Calculated properties

crystal & symmetry & method & theoretical energy gap [eV] & measured \\
\hline
monoclinic Ba₄Bi₂ScTaO₁₂ & P2/m, #10 & hybrid DFT (HSE06) & 1.12 & - \\
monoclinic KSbSe₂ & Cc, #9 & hybrid DFT (HSE06) & 2.09 & - \\
monoclinic yttrium oxytungstate & P2/c, #13 & hybrid DFT (HSE06) & 4.94 & - \\
triclinic Sr₃HgHf₂Zr₂O₁₂ & P1, #1 & DD-RSH-CAM with spin-orbit coupling & 4.93 & - \\
hexagonal lanthanum arsenate & P6₂22, #180 & r2SCAN0 & 7.57 & - \\
KTaO2 & P63/mmc & hybrid DFT (HSE06) & 1.96 & - \\
Zr5NbN5H2 & P63mc & DFT (r2SCAN) & 0.00 & - \\
monoclinic KNaNi₂O₄ & C2/m, #12 & hybrid DFT (HSE06) & 2.36 & - \\
trigonal Ge₆W₈Mo₃As₆Te₅Se₂S₁₅ & P3, #143 & hybrid DFT (HSE06) & 0.81 & - \\
orthorhombic BaAgScTe₃ & Pnma, #62 & hybrid DFT (HSE06) & 1.10 & - \\
post-perovskite calcium stannate & - & DFT (r2SCAN) & 3.33 & CaSnO3 (orthorhombic perovskite): band gap 4.4 eV \\
monoclinic zinc diarsenide & - & hybrid DFT (HSE06) & 0.92 & band gap 1.05 eV (a direct gap, at an unstated temperature, from exciton absorption spectra) \\
V2WO8 & Cm & hybrid DFT (HSE06) & 2.60 & - \\
triclinic LiGeTe₂ & P-1, #2 & DFT (r2SCAN) & 0.69 & - \\
α-aluminum arsenate & - & DD-r2SCANH with spin-orbit coupling & 8.84 & - \\
TlHg3Cd3GeSb3Se12 & R3 & hybrid DFT (HSE06) & 2.37 & - \\
trigonal ordered Mg₀.₂Zn₀.₈Se & P3m1, #156 & hybrid DFT (HSE06) & 2.51 & - \\
tetragonal KInBi & P4/nmm, #129 & r2SCAN+rVV10 & 0.00 & - \\
Heusler Co₂MnGa & Fm-3m, #225 & DFT (r2SCAN) & 0.00 & band gap 0 eV (L2_1 full Heusler, metallic, no gap) \\
tetragonal Be₂H₂Se & I-42d, #122 & DFT (r2SCAN) & 4.60 & - \\
Tl2PdAs4Se8 & P-1 & hybrid DFT (HSE06) & 1.35 & - \\
orthorhombic YMnGa & Pnma, #62 & DFT (r2SCAN) & 0.00 & - \\
KZnBiSb & I4/mmm & DFT (r2SCAN) & 0.00 & - \\
ZnPtO2 & P-4m2 & hybrid DFT (HSE06) & 0.83 & - \\
cubic Ge₃As₄ & P-43m, #215 & DFT (r2SCAN) & 0.40 & - \\
monoclinic Cs₂MgTiTe₄ & C2/c, #15 & r2SCAN+rVV10 & 1.24 & - \\
pyrite-type magnesium ditelluride & - & hybrid DFT (HSE06) & 1.82 & - \\
orthorhombic ordered In₀.₂₅Ga₀.₇₅N & Cmc2₁, #36 & an optimally tuned hybrid with spin-orbit coupling & 2.40 & In0.25Ga0.75N (alloy, wurtzite, P63mc): band gap 2.71 eV (film, spectroscopic ellipsometry) \\
orthorhombic Ba₂AlSbTe₅ & Pnma, #62 & hybrid DFT (HSE06) & 2.04 & - \\
GaGe6Sb & I-42m & DFT (r2SCAN) & 0.00 & - \\
hexagonal potassium iodide & P6₃/mmc, #194 & DFT (r2SCAN) & 4.50 & KI (rocksalt, Fm-3m): band gap 6.0 eV \\
rhombohedral Li₂HfTiRhIrGeSi & R3m, #160 & r2SCANh & 2.11 & - \\